{"compound": "MgCN2 (magnesium cyanamide)", "space_group": "R-3m, #166", "method": "AM05", "calculated maximum bandgap in the neighbourhood of the Fermi energy [eV]": 3.705, "calculated HOMO-LUMO energy gap ΔE_HL [eV]": 3.705}
{"compound": "LaSe2 (lanthanum diselenide)", "space_group": "Pma2, #28", "system": "chlorine incorporated on the selenium sublattice (Cl_Se) (site 1 of 4), site fraction 1/16", "method": "HSE", "calculated maximum bandgap in the neighbourhood of the Fermi energy [eV]": 0.469, "calculated HOMO-LUMO energy gap ΔE_HL [eV]": 0.000, "lab value": "LaSe2 (P21/c): band gap 1.06 eV (film, optical transmission)"}
{"compound": "CrAsO4", "space_group": "Pnma", "system": "Pb substituting for Cr, 1 in 8", "method": "HSE", "remark": "doubtful", "calculated maximum bandgap in the neighbourhood of the Fermi energy [eV]": 1.267}
{"compound": "Ca2CrTaO6", "space_group": "C2/m", "system": "Pb substituting for Cr, 1 in 4", "method": "r2SCAN+rVV10", "remark": "not the ground state; doubtful: the moment doesn't fit the electron count, so bands are partly filled on this k-mesh", "calculated maximum bandgap in the neighbourhood of the Fermi energy [eV]": 0.820, "calculated HOMO-LUMO energy gap ΔE_HL [eV]": 0.000}
{"compound": "rock salt cadmium selenide", "method": "HSE", "calculated maximum bandgap in the neighbourhood of the Fermi energy [eV]": 0.365, "calculated HOMO-LUMO energy gap ΔE_HL [eV]": 0.365, "lab value": "CdSe (α, P63mc): band gap 1.74 eV (298 K)"}
{"compound": "In4Sn3O12 (indium tin oxide)", "space_group": "P1, #1", "system": "gallium incorporated on the indium sublattice (Ga_In) (site 3 of 4), site fraction 1/8", "method": "HISS", "remark": "doubtful: the cell isn't fully relaxed", "calculated maximum bandgap in the neighbourhood of the Fermi energy [eV]": 4.169, "calculated HOMO-LUMO energy gap ΔE_HL [eV]": 4.169, "lab value": "In4Sn3O12 (R-3): optical gap 3.5 eV (rough estimate from transmission spectrum, degenerate n-type sputtered film, optical transmission)"}
{"compound": "SrCuBiS3 (strontium copper bismuth sulfide)", "space_group": "Cmcm, #63", "system": "neutral copper on the strontium site (Cu_Sr), 36-atom host supercell", "method": "HSE", "remark": "doubtful", "calculated maximum bandgap in the neighbourhood of the Fermi energy [eV]": 1.123}
{"compound": "alpha-strontium metatantalate", "system": "barium incorporated on the strontium sublattice (Ba_Sr), site fraction 1/4", "method": "evGW0@r2SCAN", "calculated maximum bandgap in the neighbourhood of the Fermi energy [eV]": 4.942, "calculated HOMO-LUMO energy gap ΔE_HL [eV]": 4.942, "lab value": "undoped SrTa2O6 (orthorhombic, Pnma): band gap 4.4 eV"}